Simulation summary

According to PBEsol, a neutral N monovacancy (next to 1 Al, 1 In and 3 Mg) in TiInAlMgN4 [P3m1, no. 156] (32-atom cell) has a calculated largest gap near E_F of 0.850 eV and a calculated energy gap between occupied and unoccupied states of 0.000 eV.
At the PBE+D3 level, a substitutional C impurity at the N site in gamma-Ge3N4 (12.5% C) shows a calculated largest gap near E_F of 1.202 eV and a calculated energy gap between occupied and unoccupied states of 0.000 eV.
According to HSEsol, a substitutional Al impurity at the Si site in ScLuSi2O7 [C2, no. 5] (1 in 8) has a calculated largest gap near E_F of 5.393 eV, a calculated energy gap between occupied and unoccupied states of 1.036 eV, a M_tot per cell of 1 Bohr magnetons and a maximum spin magnetic moment on a single atom of 0.478 Bohr magnetons.
According to r2SCAN, neutral In on the Sc site in ordered Sc0.5In0.5N [R-3m, no. 166] (under +1.6% of biaxial strain in the (0001) plane ({111} on the underlying cubic axes), 28-atom cell) has a calculated largest gap near E_F of 2.305 eV and a calculated energy gap between occupied and unoccupied states of 2.305 eV.
At the PBE0@PBE level, ordered Sn0.25Si0.75C [P-43m, no. 215] shows a calculated largest gap near E_F of 3.148 eV and a calculated energy gap between occupied and unoccupied states of 3.148 eV.
At the HSE06@PBE level, orthorhombic tridymite (SiO2) [C222_1, no. 20] shows a calculated largest gap near E_F of 7.348 eV and a calculated energy gap between occupied and unoccupied states of 7.348 eV. In experiments on SiO2 (quartz, P3121), the band gap is 9.0 eV (approximate).
At the optB88-vdW level, Sb4SSe3Te2 [P1, no. 1] shows a calculated largest gap near E_F of 0.349 eV and a calculated energy gap between occupied and unoccupied states of 0.349 eV.
According to HSEsol, SnRbCsI6 [F-43m, no. 216] has a calculated largest gap near E_F of 2.045 eV and a calculated energy gap between occupied and unoccupied states of 0.589 eV.
According to PBEsol, a substitutional Se impurity at the S site in Pt2KS3 [R-3m, no. 166] (1 in 12) has a calculated largest gap near E_F of 1.132 eV and a calculated energy gap between occupied and unoccupied states of 1.132 eV.
According to r2SCAN, a neutral In vacancy (next to 4 P) in In6P4SbAs [C222] (24-atom cell) has a calculated largest gap near E_F of 0.482 eV and a calculated energy gap between occupied and unoccupied states of 0.000 eV.
At the mBJ level, a substitutional vanadium impurity at the W site in double perovskite WNiSr2O6 [I4/m, no. 87] (1 in 4) shows a calculated largest gap near E_F of 1.759 eV and a calculated energy gap between occupied and unoccupied states of 0.000 eV. In the lab, WNiSr2O6 (I4/m) shows an optical gap of 3.17 eV (from a Tauc plot for direct transitions, at room temperature, by diffuse reflectance, on a powder).
According to r2SCAN, ordered Si0.125Ge0.875 [P3m1, no. 156] has a calculated largest gap near E_F of 0.365 eV and a calculated energy gap between occupied and unoccupied states of 0.365 eV.
At the PBE level, a substitutional Ta impurity at the Zr site in m-ZrO2 (25% Ta) shows a calculated largest gap near E_F of 3.365 eV and a calculated energy gap between occupied and unoccupied states of 0.000 eV. As measured, undoped ZrO2 (P21/c) has a band gap of 5.5 eV.
According to LDA, α-Si3N4 [P31c] has a calculated largest gap near E_F of 4.501 eV and a calculated energy gap between occupied and unoccupied states of 4.501 eV. Measurements on it find an optical gap of 5.6 eV (powder, diffuse reflectance edge).
According to r2SCAN0, a substitutional N impurity at the O site in PdLi2O2 [Immm, no. 71] (10% N) has a calculated largest gap near E_F of 3.362 eV, a calculated energy gap between occupied and unoccupied states of 3.362 eV, a M_tot per cell of 1 Bohr magnetons and a maximum spin magnetic moment on a single atom of 0.555 Bohr magnetons.
According to HSE06@PBE, a substitutional Sr impurity at the Cs site (7-fold site) in SnCs2Se3 [C2/m, no. 12] (8.33% Sr) has a calculated largest gap near E_F of 1.657 eV, a calculated energy gap between occupied and unoccupied states of 0.590 eV, a M_tot per cell of 1 Bohr magnetons and a maximum spin magnetic moment on a single atom of 0.127 Bohr magnetons.
At the PBEsol level, Rb2GeSe3 [C2/m, no. 12] shows a calculated largest gap near E_F of 1.403 eV and a calculated energy gap between occupied and unoccupied states of 1.403 eV.
At the SCAN level, a neutral Cd monovacancy (site 5 of 6) in Cd3SSe2 [Cm, no. 8] (24-atom cell) (remark: doubtful: the moment doesn't fit the electron count, so bands are partly filled on this k-mesh) shows a calculated largest gap near E_F of 1.057 eV and a calculated energy gap between occupied and unoccupied states of 0.000 eV.
At the LDA level, Sn substituting for Ga (site 1 of 2) in GaAl2N3 [R3] (1 in 8) shows a calculated largest gap near E_F of 2.743 eV and a calculated energy gap between occupied and unoccupied states of 0.000 eV. As measured, GaAl2N3 (alloy, P63mc) has a band gap of 4.87 eV (film, optical transmittance and reflectance).
At the PBEsol level, 2H-SiC [P6_3mc, no. 186] shows a calculated largest gap near E_F of 2.124 eV and a calculated energy gap between occupied and unoccupied states of 2.124 eV. In the lab, it shows a band gap of 3.2 eV (2H).
According to HSE06@PBE, PdK2C2 [P-3m1, no. 164] has a calculated largest gap near E_F of 2.436 eV and a calculated energy gap between occupied and unoccupied states of 2.436 eV. In the lab, PdK2C2 (P-3m1) shows an optical gap of 2.55 eV (at the absorption edge's inflection point, at an unstated temperature, by diffuse reflectance, on a powder).
At the PBEsol level, a substitutional Pd impurity at the Hf site in anatase HfO2 [I4_1/amd, no. 141] (1 in 10) shows a calculated largest gap near E_F of 2.319 eV and a calculated energy gap between occupied and unoccupied states of 1.611 eV. Experiment gives undoped HfO2 (monoclinic, P21/c) a band gap of 5.7 eV.
According to HSE06, a neutral N monovacancy (site 8 of 8) in ordered Ga0.125Al0.875N [Cm, no. 8] (32-atom cell) has a calculated largest gap near E_F of 2.765 eV and a calculated energy gap between occupied and unoccupied states of 0.000 eV.
At the PBE0 level, Pb6SSe3Te2 [P3m1, no. 156] shows a calculated largest gap near E_F of 1.523 eV and a calculated energy gap between occupied and unoccupied states of 1.523 eV.
At the PBE level, a neutral Cd vacancy (site 1 of 2) in CdZn2Te3 [Cm] (36-atom cell) shows a calculated largest gap near E_F of 0.850 eV and a calculated energy gap between occupied and unoccupied states of 0.000 eV.
According to PBE0@PBE, Hg2SiO4 [Fddd, no. 70] has a calculated largest gap near E_F of 3.356 eV and a calculated energy gap between occupied and unoccupied states of 3.356 eV.
According to LDA, a neutral Si monovacancy (site 2 of 2) in SnGe2Si3N8 [C2, no. 5] (28-atom cell) has a calculated largest gap near E_F of 1.622 eV and a calculated energy gap between occupied and unoccupied states of 0.000 eV.
According to HSE06, MgO [F-43m, no. 216] has a calculated largest gap near E_F of 5.289 eV and a calculated energy gap between occupied and unoccupied states of 5.289 eV. When MgO (rocksalt, Fm-3m) is measured, the band gap is 7.67 eV (direct).
At the r2SCAN+rVV10 level, a neutral Mo monovacancy in ordered W0.5Mo0.5Se2 [P-6m2, no. 187] (under +0.75% of biaxial strain in the (0001) plane, 24-atom cell) shows a calculated largest gap near E_F of 0.268 eV and a calculated energy gap between occupied and unoccupied states of 0.000 eV. In experiments on W0.5Mo0.5Se2 (monolayer, P63/mmc), the optical gap is 1.57 eV (monolayer, 300 K, photoluminescence).
According to GFN1-xTB (tight binding), neutral Ge on the Si site (next to 1 Ge and 3 Si) in ordered Si0.5Ge0.5 [R3m, no. 160] (under +0.5% of biaxial strain in the (0001) plane ({111} on the underlying cubic axes), 32-atom cell) has a calculated largest gap near E_F of 0.228 eV and a calculated energy gap between occupied and unoccupied states of 0.228 eV. Experiment gives Si0.5Ge0.5 (alloy, amorphous) an optical gap of 1.43 eV (film, hydrogenated a-Si,Ge:H, about 50 at.% Ge, magnetron sputtered, Tauc plot).
According to TPSS, wurtzite BP has a calculated largest gap near E_F of 1.008 eV and a calculated energy gap between occupied and unoccupied states of 1.008 eV. In the lab, BP (zinc blende, F-43m) shows a band gap of 2.0 eV.
According to PBE, calcite-type ScBO3 [R-3c] has a calculated largest gap near E_F of 4.356 eV and a calculated energy gap between occupied and unoccupied states of 4.356 eV.